Compound	Symmetry	Functional	Formation energy from the elements [eV per atom]	measured
PdTe2 (palladium ditelluride)	Pnma, no. 62	r2SCAN+rVV10	-0.33	PdTe2 (P-3m1): formation enthalpy = -75.75 kJ/mol (298.15 K, solution calorimetry)
Eu2CuGe4O12	P-1	r²SCAN	-2.08	-
Ni2PtBi6	P-31m, no. 162	r2SCAN+rVV10	-0.07	-
MgZr3Ti	C2/m, no. 12	r²SCAN	0.05	-
CeInCl4	C2/c, no. 15	r2SCAN+U	-2.09	-
Na2S5 (sodium pentasulfide)	Pnma, no. 62	r²SCAN	-0.61	formation enthalpy = -410 kJ/mol (powder, 298.15 K, experimental value quoted from the National Bureau of Standards tables)
MgZrPt2Sb2	I-42d, no. 122	r²SCAN	-1.00	-
FeCoGaGe	F-43m, no. 216	r²SCAN	0.05	-
Ru2RhPt	Pmma	r²SCAN	-0.01	-
La3SbN	P63/mmc, no. 194	r2SCAN+rVV10	-1.28	-
C8H14N4NiO8	C2/c, no. 15	r2SCAN+rVV10	-0.65	-
CaPtInGa	C2/m, no. 12	r²SCAN	-0.84	-
PdCuAu14	P4/mmm	r²SCAN	-0.03	-
Zr5Al	Cm, no. 8	r²SCAN	-0.12	-
SmPt3B	P4mm, no. 99	r²SCAN	-1.00	-
Ni15Cu4Zn	P4/mmm, no. 123	r²SCAN	0.02	-
Ba3Bi2Se6	C2/m, no. 12	r2SCAN+rVV10	-1.48	-
TaPd2Au	Pmmm	r²SCAN	-0.30	-
BiMnVO5	P-1, no. 2	r2SCAN+U	-2.04	-
YbSeO4	Cmcm, no. 63	r²SCAN	-1.77	-
RhIrZn6	Pmm2, no. 25	r²SCAN	-0.31	-
VZn	P4/mmm, no. 123	r²SCAN	-0.14	-
Ca2Ir4ZnGa3	P-4m2, no. 115	r²SCAN	-0.59	-
Y8PtS3	P63mc, no. 186	r2SCAN+rVV10	-1.31	-
Tl2Sc2SnS6	C2/m	r2SCAN+rVV10	-1.29	-
NaBeCrS3	Cmcm, no. 63	r²SCAN	-1.18	-
Sc2Fe3Si	R-3m, no. 166	r²SCAN	-0.41	-
C9H12BNO4	P21, no. 4	r2SCAN+rVV10	-0.51	-
CaCu	Cmcm, no. 63	r²SCAN	-0.11	-
FePdPt2	R3m, no. 160	r²SCAN	-0.19	-
Mn2PdS4	C2/m	r²SCAN	-0.72	-
Li4AgCu3F12	Im-3, no. 204	r²SCAN	-2.28	-